Simulation summary

At the rev-vdW-DF2 level, trigonal GeBi₃SbS₇ (space group P3m1, trigonal) shows a calculated density of 5.835 g/cm³, an average nearest-neighbor distance ⟨dNN⟩ of 2.753 Å, a lattice constant a of 3.982 Å, a c lattice constant of 21.67 Å and a mean radius of the first coordination shell around the sulfur site of 2.827 Å.
At the r²SCAN level, tetragonal ZrSiTe (space group P4/nmm, tetragonal) (remark: doubtful: it relaxed to a cell whose proportions differ from the given one's by over 8%) shows an average DOS within approximately ±0.2 eV of the Fermi level of 0.235 states/eV per atom.
At the PBE+rVV10L level, In4Te2SeS (space group P3m1) (-1% uniaxial strain along [11-20]) (remark: doubtful: the gap is so narrow that the bands may be crossed or inverted) shows a computed energy band gap of 0.09 eV.
According to LDA (VWN), Al3As2Sb (space group P3m1) has an electron band mass of 0.09 m₀.
According to PET-OMAD-S (machine-learned potential), orthorhombic InGa₂P₂As (space group Imm2, orthorhombic) has a formation energy from the elements of -0.30 eV/atom.
According to PBE+D3(BJ), monoclinic LiAg₃Cl₄ (space group C2/m, monoclinic) (+3% biaxial strain parallel to (001), zero out-of-plane strain) (remark: doubtful: the differences between the cells may be largely numerical noise or rounding) has an electron band mass of 0.32 m₀.
According to DFT-LDA, monoclinic WMo₃Te₈ (space group Pm, monoclinic) (biaxial ε∥ = -1%, (001) plane) has an average DOS within approximately ±0.4 eV of the Fermi level of 0.339 states/eV per atom.
According to MACE-MPA-0 (machine-learned potential), Ni (fcc (A1) input geometry) has a bulk modulus B0 of 216 GPa. In experiments on it, the bulk modulus is 188 GPa (fcc, 0 K).
According to HSEsol, Pb2CoHgO4 (space group P4/mmm) has a total magnetic moment per atom of 0.11 Bohr magnetons per atom.
At the HSE06@PBE level, a sheet of MoTe2 shows a conduction band minimum below the vacuum level of 3.44 eV.
At the r2SCAN+D3(BJ) level, rhombohedral AlGa₃O₆ (space group R3, rhombohedral) (biaxial ε∥ = +3%, (0001) plane) shows a directionally averaged hole effective mass (harmonic mean) of 1.678 m₀.
At the HSE06@PBE level, orthorhombic In₆P₅As (space group C222, orthorhombic) (biaxial ε∥ = -1.2%, (001) plane) shows a computed energy band gap of 1.07 eV.
At the GGA-PBEsol level, L12 Pt₃Al shows an average DOS within approximately ±0.2 eV of the Fermi level of 0.673 states/eV per atom and a mean Fermi speed of 3.847 10⁵ m/s.
According to HSE06@PBE, trigonal InGaP₂ (space group P3m1, trigonal) (biaxial ε∥ = +2.4%, (0001) plane) has a computed smallest valence-to-conduction band gap at the same k-point of 1.125 eV. Measurements on unstrained Ga0.5In0.5P (alloy, F-43m) find a band gap of 1.9 eV (298 K, direct, random alloy (disordered Ga/In)).
At the GGA-PBE level, Al3GaP4 (space group P-43m) (-1.6% biaxial strain in the (111) plane) shows a V/N of 20.4 Å^3/atom.
At the GLLB-SC level, Li6MgF8 (space group Fm-3m) shows an electron band mass of 0.79 m₀.
At the DFT-LDA level, CdZn5P4 (space group P-42m) (remark: doubtful) shows an average DOS within approximately ±0.2 eV of the Fermi level of 0.134 states/eV per atom.
According to DFT-LDA, orthorhombic PtAgCuAl (space group Pmmm, orthorhombic) (remark: doubtful: it includes the strain energy of another functional's geometry) has a formation energy from the elements of -0.37 eV/atom.
At the HSE06@PBE level, SiGe (space group C2/c) (at 1.5 GPa) shows a computed smallest valence-to-conduction band gap at the same k-point of 1.194 eV.
According to Vashishta (force field), coesite (SiO₂) (biaxial ε∥ = -1.5%, (001) plane) has a V/N of 11.5 Å^3/atom. When unstrained SiO2 (C2/c) is measured, the volume is 11.39 Å³/atom (diffraction).
According to MS2, MnIrGa2 (space group P4/mmm) has a total magnetic moment per atom of 0.61 Bohr magnetons per atom.
At the GGA-PBE level, rhombohedral NbSn₃O₈ (space group R-3m, rhombohedral) (P = 2.5 GPa) (remark: doubtful: the average over energy may be far from the value at the Fermi level itself, and can even change the other way) shows an average DOS within approximately ±0.4 eV of the Fermi level of 0.230 states/eV per atom.
At the RPBE level, rhombohedral BiMn₂InO₆ (space group R3, rhombohedral) (remark: doubtful: it includes the strain energy of another functional's geometry) shows a formation energy from the elements of -1.35 eV/atom.
According to MACE-MPA-0 (machine-learned potential), TaWN2 (space group P4/mmm) has a formation energy from the elements of -0.40 eV/atom.